According to PBEsol, orthorhombic strontium scandium hafnium oxide (SrSc2HfO6) (Imm2) has a formation energy of -3.40 eV/atom.
According to r2SCAN, MgGeSi2N4 (I-4) (remark: doubtful: the gap is so narrow that the bands may be crossed or inverted) has a calculated smallest direct gap of 1.315 eV.
According to PET-MAD-S 1.6 (machine-learned potential), zincblende ZrC has a volume of 16.4 Å³/atom. Experiment gives ZrC (Fm-3m) a volume of 12.98 Å³/atom (298 K, diffraction).
According to PBEsol, monoclinic ordered Sc0.75In0.25N (C2/m) (-0.5% (001) biaxial strain) has a lattice constant a of 20.84 Å, a lattice constant b of 3.184 Å, a lattice constant c of 5.554 Å, a density of 5.534 g/cm³, a mean distance to the nearest neighbour of 2.225 Å and a shortest distance from Sc to its first shell of neighbours of 2.192 Å.